With DFT-LDA, we obtain for the rocksalt ScN(001) surface [Fm-3m, #225] (13.4 Å slab) a work function of 3.9 eV.

With GGA-PBE, we obtain for the Co(110) surface [Fm-3m, #225] (15.0 Å slab) a work function of 4.4 eV. Experiment gives Co (fcc, Fm-3m) a work function of 5 eV.

With GGA-PBEsol, we obtain for the ordered Zr0.5Ti0.5C(010) surface [Pmmn, #59] (9.6 Å slab) a work function of 3.8 eV.

Calculations on the (100) surface of TiNbCu2 [P2/m] (14.4 Å film) with GGA-PBEsol yield a work function of 3.9 eV.

Calculations on the W(110) surface [Im-3m, #229] (8.9 Å slab) with GGA-PBEsol yield a work function of 4.9 eV. When it is measured, the work function is 5.25 eV (bcc, (110) face, thermionic emission).

Calculations on the Sc2Ni2Sn(100) surface [P4/mbm, #127] (3.5 Å slab) with GGA-PBEsol yield a work function of 3.3 eV.

With DFT-LDA, we obtain for the Pd2Pt4Ge3(010) surface [Amm2, #38] (11.6 Å slab) a work function of 5.4 eV.

Calculations on the CoPt2Ni(110) surface [Pmmm, #47] (8.6 Å slab) with BLYP yield a work function of 4.7 eV.

Calculations on the Si-II(110) surface (16.9 Å slab) with WC yield a work function of 4.8 eV. As measured, Si (Fd-3m) has a work function of 4.7 eV (single crystal, (110) face, clean reconstructed surface).

Calculations on the AgInSn(010) surface [Cm, #8] (4.3 Å slab) with GGA-PBE yield a work function of 4.0 eV.

With GGA-PBEsol, we obtain for the TiTaSi2(100) surface [Immm, #71] (5.3 Å slab) a work function of 4.2 eV.

With GGA-PBEsol, we obtain for the rocksalt ZrN(001) surface (9.1 Å slab) a work function of 2.2 eV. In experiments on ZrN (Fm-3m), the work function is 3.9 eV.

With GGA-PBEsol, we obtain for the Au3Bi(100) surface [Pmmn, #59] (6.8 Å slab) a work function of 4.5 eV.

Calculations on the (100) surface of Pd2SnGe [Pmn21] (3.6 Å film) with GGA-PBEsol yield a work function of 4.5 eV.

With GGA-PBEsol, we obtain for the WAlN2(11-20) surface [P3m1, #156] (7.4 Å slab) a work function of 3.7 eV.

With GGA-PBE, we obtain for the CuAl(110) surface [P4/mmm, #123] (6.2 Å slab) a work function of 4.4 eV.

With GGA-PBE, we obtain for a sheet of SnTiSe4 a work function of 5.7 eV.

With GGA-PBE, we obtain for the TiPtSi(010) surface [Pnma, #62] (7.6 Å slab) a work function of 4.6 eV.

Calculations on the RuIrZnSn(110) surface [P4mm, #99] (8.8 Å slab) with GGA-PBE yield a work function of 4.5 eV.

Calculations on the NiSi(110) surface [Pmmn, #59] (8.9 Å slab) with rSCAN yield a work function of 4.9 eV. In experiments on NiSi (Pnma), the work function is 4.82 eV.

With GGA-PBEsol, we obtain for the NbMo2(10-10) surface [P-3m1, #164] (13.1 Å slab) (remark: doubtful: the cells may differ in a second way, such as a distortion that only some of them made, so their differences needn't come from the stated change) a work function of 4.3 eV.

Calculations on a sheet of NbW3S5Se3 [Cm, #8] (2-layer stack) with GGA-PBE (remark: doubtful) yield a work function of 5.5 eV.

With rev-vdW-DF2, we obtain for the MnFe2Co(110) surface [P4mm, #99] (8.0 Å slab) a work function of 5.0 eV.

Calculations on a sheet of NbSTe [R3m] (1 layer) with rSCAN (remark: doubtful) yield a work function of 5.1 eV.